DFT results

* La2ThO5 [R-3m]: HSE magnetization M 0.00 Bohr magnetons per atom
* EuMgH₄ [Cmc2₁]: r²SCAN calculated direct gap Eg^dir 0.45 eV
* Sr₃Cr₂Re₂O₁₂ [R3m]: r²SCAN E_form -2.48 eV per atom
* Li₇Cu₂Cl₁₁ [P1̄]: r²SCAN calculated density 2.41 g/cm^3, energy relative to the most stable decomposition products 41 meV per atom, atomisation energy per atom 3.29 eV per atom
* TlNbO₃ [R3̄]: HSE calculated direct gap Eg^dir 3.86 eV
* Ba₃CaMn₃O₉ [P6̄m2]: PBE+U atomic volume 14.4 Å³/atom
* Lu₂BiO₄I [Cmcm]: GGA-PBE magnetization M 0.00 Bohr magnetons per atom
* RbYS₂ [P4/nmm]: r²SCAN+rVV10 atomic volume 26.9 Å³/atom; vs experiment: RbYS2 (R-3m): volume 26.95 Å³/atom (302 K, diffraction)
* Na₂O₂ [P6₃/mmc]: HSE calculated direct gap Eg^dir 3.89 eV
* BaCuO2 [Cmcm]: HSE max. atomic moment 0.64 μB, net magnetization 0.00 T, energy change from FM to the most stable non-FM ordering -2 meV per magnetic atom
* KSnBr₃ [Pnma]: HSEsol E_form -1.25 eV per atom
* CaC2O5 [Fdd2]: GGA-PBE magnetization M 0.00 Bohr magnetons per atom
* GdMgAlTiO₆ [Pc]: r²SCAN+U (remark: the magnetic order is undecided) max. atomic moment 6.84 μB, net magnetization 0.80 T, energy change from FM to the most stable non-FM ordering 0.0 meV per magnetic atom
* BaLaScHfO6 [F-43m]: r²SCAN atomic volume 14.0 Å³/atom
* CrS [Fm3̄m]: r²SCAN E_form -0.89 eV per atom; vs experiment: CrS (α): formation enthalpy -155.65 kJ/mol, or -0.80658 eV/atom (298 K)
* ordered PtSn₀.₅Si₀.₅ [Pmn2₁], compare: mixture: DFT-LDA DFT-LDA atomic volume 16.68 Å³/atom, energy of formation ΔEf (DFT-LDA) -0.625 eV per atom
* CoMnPN₃ [Cc]: HSE calculated band gap 2.95 eV
* Na₃Fe₂N₄ [Pnma]: r²SCAN E_form -0.16 eV per atom
* CsAgHfF₆ [P4/nmm]: r²SCAN calculated density 4.87 g/cm^3, energy relative to the most stable decomposition products 36 meV per atom, atomisation energy per atom 4.91 eV per atom
* alpha-CsSnI₃: r²SCAN+rVV10 E_form -1.04 eV per atom
* K₃Cu₂Mn₂F₁₂ [C2/m]: r²SCAN magnetization M 0.37 Bohr magnetons per atom
* MgNiF6 [R-3], compare: mixture: GGA-PBE equilibrium volume V0 (GGA-PBE) 11.88 Å³/atom, formation energy ΔEf at the Perdew–Burke–Ernzerhof level -2.202 eV per atom
* Mo(OH)₃ [R3c]: r²SCAN+U+rVV10 magnetization M 0.00 Bohr magnetons per atom
* Th₃Ir₂ZnGa₃ [P6̄2m], without spin polarization: r²SCAN bulk modulus B0 119 GPa
* zinc-blende CoO [F4̄3m]: r²SCAN+rVV10 atomic volume 11.3 Å³/atom; vs experiment: CoO (Fm-3m): volume 9.71 Å³/atom (diffraction)
* NaVTeO6 [P3]: r²SCAN shear modulus of elasticity 32 GPa, modulus of elasticity in tension 82 GPa
* ZrZn [Pm-3m]: r²SCAN calculated density 7.09 g/cm^3, energy relative to the most stable decomposition products -37 meV per atom, atomisation energy per atom 3.90 eV per atom, electronic density of states at the Fermi level N(EF) 0.16 per eV per atom
* ScWO₄ [P1̄]: HSE calculated band gap 2.03 eV
* LiAlO₂ [P2/m]: r²SCAN E_form -2.92 eV per atom; vs experiment: LiAlO2 (phase not stated): formation enthalpy -3.083 eV/atom (298 K)
* LuYF6 [P-3]: r²SCAN calculated density 6.05 g/cm^3, energy relative to the most stable decomposition products 17 meV per atom, atomisation energy per atom 6.14 eV per atom
* Ru₃Ir₄B₅ [P6̄m2]: r²SCAN E_form -0.25 eV per atom
* Co2SbTe [P-6m2]: r²SCAN atomic volume 18.3 Å³/atom